Calculated properties

Within MEAM (force field), the (001) FeSi-type PtAl surface (7.3-Å-thick slab) is found to have a surface energy of 1.26 J/m^2.
A (100) slab of orthorhombic BaAgSi (barium silver silicide) in Immm (8.9-Å-thick slab) was studied in GGA-PBEsol, where its work function Φ equals 3.20 eV.
Within DD-RSH-CAM, a neutral O-site vacancy (next to 2 Mg and 2 Ti) in triclinic magnesium titanium trioxide in P-1 (30-atom supercell) is found to have a calculated widest band gap in the vicinity of the Fermi level of 3.909 eV and a calculated energy gap between occupied and unoccupied states of 3.723 eV. Experimentally, undoped MgTiO3 (R-3) has a band gap of 3.7 eV (298 K).
Within GGA-PBEsol, the (110) tetragonal intermetallic MgY2 surface in P4/mmm (5.2-Å-thick slab) is found to have a surface energy of 1.00 J/m^2.
A neutral N-site vacancy in trigonal InAlNSb in P3m1 (36-atom supercell) was studied in MS-PBEl, where its density of states within about 0.4 eV of the Fermi energy equals 0.221 states/eV per atom.
Rh-site Au (site 1 of 3) in tetragonal La2Rh4Ge3Si in P-4m2 (1/16 substitution) was studied in MS-B86bl (remark: doubtful: it includes the strain energy of another functional's geometry), where its substitutional energy equals 0.91 eV.
YAg in R-3m was studied in DFT-LDA, where its density of states within about 0.4 eV of the Fermi energy equals 0.828 states/eV per atom.
Within r²SCAN, a neutral Cd-site vacancy (site 3 of 3) in triclinic Cd3HgZnS5 (cadmium mercury zinc sulfide) in P1 (30-atom supercell, elemental reference states) is found to have an E_f of 4.36 eV.
Within DFT-LDA, Cu substituting for Zn in CdZn2S2Te in Imm2 (25% Cu) (remark: doubtful) is found to have a calculated widest band gap in the vicinity of the Fermi level of 0.373 eV.
Within GGA-PBEsol, a neutral Cu antisite on the Mo site (site 2 of 3) in orthorhombic intermetallic Mo4AgCuAl10 in Pmmm (32-atom supercell) is found to have a density of states within about 0.4 eV of the Fermi energy of 0.322 states/eV per atom.
monoclinic KRb2Tl3I6 (potassium rubidium thallium iodide) in C2/m was studied in r²SCAN, where its atomic volume equals 46.4 Å³ per atom.
Within HISS, Nb-site Pt in monoclinic gadolinium orthoniobate (1/4 substitution) (remark: doubtful) is found to have a calculated widest band gap in the vicinity of the Fermi level of 2.093 eV. As measured, undoped GdNbO4 (monoclinic fergusonite, C2/c) has a band gap of 4.93 eV (powder, UV-vis diffuse reflectance).
A neutral Si-site vacancy in rhombohedral La2CuSi (lanthanum copper silicide) in R3m (32-atom supercell, elemental reference states) was studied in GGA-PBEsol, where its E_f equals 2.69 eV.
the (001) tetragonal intermetallic Ta2Ru surface in I4/mmm (19.3-Å-thick slab) was studied in HSE, where its calculated band gap equals 0.00 eV.
Within GW (G0W0 from r2SCAN), monoclinic indium orthovanadate in C2/m is found to have a calculated widest band gap in the vicinity of the Fermi level of 5.212 eV and a calculated energy gap between occupied and unoccupied states of 5.212 eV.
Within rMS-RPBEl, Si-site Co in epsilon-FeSi-type nickel monosilicide (1/16 substitution) (remark: doubtful: it includes the strain energy of another functional's geometry) is found to have a substitutional energy of -0.99 eV.
Within mBEEF, a thin film exposing the (110) face of intermetallic La2AuCu (~8 Å thick, indexed on the ordered crystal's axes, outermost Au replaced by Pt) is found to have a work function Φ of 2.97 eV.
A neutral Sc vacancy (site 2 of 4) in Sc4In3AlN8 in R3m (48-atom cell) was studied in GGA-PBEsol (remark: doubtful: the moment doesn't fit the electron count, so bands are partly filled on this k-mesh), where its net spin magnetization integrated over the cell equals 0.515 μB and its largest on-site spin moment equals 0.143 μB.
The (11-20) surface of LaAg2Zn in R-3m (11.4 Å film) was studied in EV93, where its work function Φ equals 3.07 eV.
Within r²SCAN, the (001) orthorhombic intermetallic Mn5Ga6 surface in Immm (11.8-Å-thick slab) is found to have a work function Φ of 4.38 eV.
tetragonal Sr2SnSb2 (strontium tin antimonide) in P4/mbm was studied in PET-OMAD-S (machine-learned potential) (remark: doubtful: the cell is unstable against strain in DFT), where its c11 equals 43.05 GPa, its c12 equals 47.85 GPa, its c13 equals 24.63 GPa, its c33 equals 75.53 GPa and its c44 equals 21.46 GPa.
Within DFT-LDA, a neutral As-site vacancy (site 3 of 5) in monoclinic Al7P2As5 in Cm (42-atom supercell, elemental reference states) (remark: doubtful: it includes the strain energy of another functional's geometry) is found to have an E_f of 4.23 eV.
the (100) tetragonal MgAg2GeS4 surface in I-4 (5.6-Å-thick slab) was studied in r²SCAN, where its electron affinity χ equals 3.75 eV.
Within HSE, P-site Te (site 2 of 2) in orthorhombic cadmium diphosphide (1/16 substitution) (remark: doubtful: it includes the strain energy of another functional's geometry) is found to have a substitutional energy of 1.53 eV.
Ag substituting for Ti in Hf2Nb2TiC5 in R3m (1 in 4) was studied in vdW-DF2, where its density of states within about 0.4 eV of the Fermi energy equals 0.350 states/eV per atom.
the (111) cubic manganese diantimonide surface in Pa-3 (11.2-Å-thick slab) was studied in GGA-PBEsol, where its total magnetic moment per atom equals 0.99 μ_B/atom.
A (110) slab of tetragonal RbCuC2 (rubidium copper carbide) in P4/mmm (6.3-Å-thick slab) was studied in GGA-PBEsol, where its surface energy equals 0.14 J/m^2.
Within SCAN+rVV10, Al-site Sn in cubic intermetallic ZrCu4Al in F-43m (1/4 substitution) (remark: doubtful: it includes the strain energy of another functional's geometry) is found to have a substitutional energy of 0.82 eV.
Within WC, hexagonal intermetallic GdNiAl in P-62m is found to have a density of states within about 0.4 eV of the Fermi energy of 0.741 states/eV per atom, a spin polarization ratio near the Fermi energy of -1.38 % and a largest on-site spin moment of 6.976 μB.
Within HSEsol, the (101) tetragonal intermetallic Y5PdIn4 surface in P4/mmm (6.9-Å-thick slab) is found to have a density of states within about 0.2 eV of the Fermi energy of 0.562 states/eV per atom.
Within HISS, a thin film exposing the (001) face of intermetallic MnGaSn (around 12 Å in thickness) is found to have a density of states within about 0.2 eV of the Fermi energy of 0.308 states/eV per atom, a spin polarization ratio near the Fermi energy of -31.07 % and a largest on-site spin moment of 3.922 μB.
A (010) slab of monoclinic Sr2Ga2Ge (strontium gallium germanide) in C2/m (8.4-Å-thick slab) was studied in GGA-PBEsol, where its density of states within about 0.2 eV of the Fermi energy equals 0.696 states/eV per atom.